| formula | space group | case | method | remark | result | experiment |
|---|---|---|---|---|---|---|
| W(110) under 3% of biaxial compression | - | - | r2SCAN+rVV10 | - | workfunction 5.13 eV | - |
| Mo3Al | Pm-3n | (210) surface, outer planes as cut: Mo/Al/Mo/AlMo4 at depths of 0.0/0.6/1.1/1.7 Å | rev-vdW-DF2 | not checked against measurements | workfunction 4.15 eV | - |
| titanium monosilicide (TiSi) | Pnma | (001) facet, outer planes as cut: Si/Ti/Ti/Si at depths of 0.0/0.1/1.4/1.5 Å, axes: 6.5 × 3.6 × 5.0 Å | RPBE//rev-vdW-DF2 | not checked against measurements | workfunction 3.94 eV | - |
| niobium disilicide (NbSi<sub>2</sub>) | P6<sub>4</sub>22 | (11-21) facet, outer planes as cut: NbSi2/Si/NbSi/Si at depths of 0.0/0.3/0.4/1.8 Å | optB88-vdW//rev-vdW-DF2 | not checked against measurements | workfunction 4.49 eV | NbSi2 (P6222): work function 4.34 eV |
| (100) facet of Ni | - | - | r2SCAN+rVV10 | - | workfunction 5.06 eV | - |
| nickel disilicide (NiSi<sub>2</sub>) | - | (335) facet, unreconstructed fluorite lattice, miscut from (111), terraces capped by a whole Si-Ni-Si triple layer, second most favourable edge in PBEsol with chemical potentials halfway between their limits, 5-coordinate Si as the most undercoordinated atom, 1 additional Si atom per repeat compared with the bulk and terraces | RPBE on rescaled PBEsol geometries | not checked against measurements | workfunction 4.55 eV | - |
| dinickel silicide (Ni<sub>2</sub>Si) | Pnma | (102) facet, outer planes as cut: Ni/Ni/Ni2/Ni2 at depths of 0.0/0.5/0.9/1.2 Å, axes: 5.0 × 3.7 × 7.0 Å | RPBE//rev-vdW-DF2 | not checked against measurements | workfunction 4.37 eV | Ni2Si (Pnma): work function 4.94 eV |
| ruthenium aluminide (RuAl) | Pm-3m | (401) facet, unreconstructed, vicinal to Al-ended (100), lowest-energy edge termination in PBEsol at midway chemical potentials, whose least coordinated atom is Al with 6 neighbours, with 0.5 more Al atoms per period than the crystal and its terraces would have | PBEsol | not checked against measurements | workfunction 3.69 eV | - |
| cobalt disilicide (CoSi<sub>2</sub>) | - | (113) facet, fluorite-type, no reconstruction, stepped surface with (111) terraces ending in a full Si-Co-Si layer, edge termination ranked most stable by PBEsol at the midpoint of the chemical potential range, minimum coordination number 5 (on Si), 1 extra Si atom per period with respect to the crystal and its terraces | r2SCAN+rVV10 on rescaled PBEsol geometries | not checked against measurements | workfunction 4.82 eV | - |
| Cu(111) under 1.5% of biaxial tension | - | - | r2SCAN+rVV10 | - | workfunction 4.88 eV | - |
| titanium (Ti) | P6<sub>3</sub>/mmc | (01-19) facet, unreconstructed (0001) vicinal | RPBE on rescaled PBEsol geometries | not checked against measurements | workfunction 3.86 eV | Ti (hcp, P63/mmc): work function 4.33 eV |
| pentamolybdenum trisilicide (Mo<sub>5</sub>Si<sub>3</sub>) | I4/mcm | (100) facet, outer planes as cut: Mo2/Mo2/Si2/Mo2 at depths of 0.0/0.5/1.0/1.9 Å, axes: 9.7 × 9.7 × 4.9 Å | rev-vdW-DF2 | not checked against measurements | workfunction 4.39 eV | - |
| Sn-doped Ru(0001) with 0.25 ML Sn substituted in the surface layer | - | - | r2SCAN+rVV10 | the slab's magnetism may be an artefact; the added element's arrangement is assumed | workfunction 4.70 eV | - |
| vanadium trialuminide (VAl<sub>3</sub>) | I4/mmm | (101) facet, outer planes as cut: Al/V/Al/Al at depths of 0.0/0.9/1.7/2.6 Å, axes: 3.8 × 3.8 × 8.3 Å | r2SCAN+rVV10//rev-vdW-DF2 | not checked against measurements | workfunction 4.77 eV | - |
| Rh<sub>2</sub>Si | Pnma | (001) facet, outer planes as cut: Si/Rh/Rh/Si at depths of 0.0/0.7/1.5/2.1 Å, axes: 5.5 × 3.9 × 7.4 Å | optB88-vdW//rev-vdW-DF2 | not checked against measurements | workfunction 4.99 eV | - |
| fcc Co(111) | - | - | r2SCAN+rVV10 | - | workfunction 5.20 eV | - |
| iridium (Ir) | Fm-3m | (243) facet, unreconstructed (111) vicinal | LDA on rescaled PBEsol geometries | not checked against measurements | workfunction 5.53 eV | Ir (fcc, Fm-3m): work function 5.3 eV (polycrystal) |
| TiN(111), with a full layer of O in the places of the next N | - | - | PBEsol on r2SCAN+rVV10 geometries | an idealized termination | workfunction 5.65 eV | - |
| hafnium monosilicide (HfSi) | Pnma | (210) facet, outer planes as cut: Hf2/Hf2/Si2/Si2 at depths of 0.0/0.5/0.7/2.4 Å, axes: 6.9 × 3.8 × 5.2 Å | optB88-vdW//rev-vdW-DF2 | not checked against measurements | workfunction 3.72 eV | - |
| tungsten disilicide (WSi<sub>2</sub>) | - | crystal surface cut parallel to the (3 3 -2) plane, C11b structure, unreconstructed, vicinal to (110), lowest-energy edge termination in PBEsol at midway chemical potentials, whose least coordinated atom is Si with 5 neighbours, with 1 more Si atom per period than the crystal and its terraces would have | LDA on rescaled PBEsol geometries | not checked against measurements | workfunction 4.56 eV | - |
| silicon (Si) | Fd-3m | (110) cleavage through a layer of substitutional Ge on Si sites, Ge coverage 1.19 atoms nm⁻² or 1 per 4 primitive 1×1 cells, no net cell charge, cleavage through a 1.92 Å interlayer gap, Ge on the relaxed free surface after separation | r2SCAN | - | workfunction (of the face with Ge) 5.13 eV | - |
| zirconium disilicide (ZrSi<sub>2</sub>) | Cmcm | (021) facet, outer planes as cut: Si/Si/Si/Zr at depths of 0.0/0.9/1.3/2.0 Å, axes: 3.7 × 14.8 × 3.7 Å | r2SCAN+rVV10//rev-vdW-DF2 | not checked against measurements; the surface reconstructs far from this termination | workfunction 4.60 eV | ZrSi2 (Cmcm): work function 4.1 eV |
| rhodium (Rh) | Fm-3m | (701) facet, unreconstructed (100) vicinal | r2SCAN+rVV10 on rescaled PBEsol geometries | not checked against measurements; run without spin, though a magnetic state lies lower | workfunction 5.00 eV | Rh (Fm-3m): work function 4.7 eV |
| CuAl | C2/m | (201) surface, outer planes as cut: Cu2/Cu/AlCu/Al at depths of 0.0/0.1/0.7/0.8 Å, axes: 12.1 × 4.1 × 6.9 Å | RPBE//rev-vdW-DF2 | not checked against measurements | workfunction 4.41 eV | - |
| (100) facet of Mo | - | - | r2SCAN+rVV10 | the slab's magnetism may be an artefact | workfunction 4.10 eV | - |
| nickel monoaluminide (NiAl) | Pm-3m | (111) facet, 16.5 Å thick slab, stepped cut, 4.05 × 7.01 Å surface cell | r2SCAN | - | workfunction 4.51 eV | NiAl (Pm-3m): work function 4.8 eV (single crystal, (110) face) |
| niobium trialuminide (NbAl<sub>3</sub>) | I4/mmm | (100) facet, axes: 3.8 × 3.8 × 8.6 Å | RPBE//rev-vdW-DF2 | not checked against measurements | workfunction 4.25 eV | - |
| rhodium silicide (RhSi) | Pnma | (102) facet, outer planes as cut: Si/Rh/Si/RhSi at depths of 0.0/0.3/0.4/0.8 Å, axes: 5.6 × 3.1 × 6.4 Å | r2SCAN+rVV10//rev-vdW-DF2 | not checked against measurements | workfunction 4.83 eV | - |
| PdAl | P213 | (110) surface, outer planes as cut: AlPd/Al/Al/AlPd at depths of 0.0/0.7/1.1/1.7 Å | optB88-vdW//rev-vdW-DF2 | not checked against measurements | workfunction 4.75 eV | - |
| PtAl2 | Fm-3m | (331) surface, outer planes as cut: Al/Pt/Al/Al at depths of 0.0/0.3/0.7/1.4 Å | RPBE//rev-vdW-DF2 | not checked against measurements | workfunction 4.29 eV | - |
| pentatitanium trisilicide (Ti<sub>5</sub>Si<sub>3</sub>) | P6<sub>3</sub>/mcm | (10-10) facet, outer planes as cut: Si2/Si2/Ti2/Ti2 at depths of 0.0/1.4/1.8/2.3 Å | RPBE//rev-vdW-DF2 | not checked against measurements | workfunction 4.98 eV | Ti5Si3 (P63/mcm): work function 3.71 eV |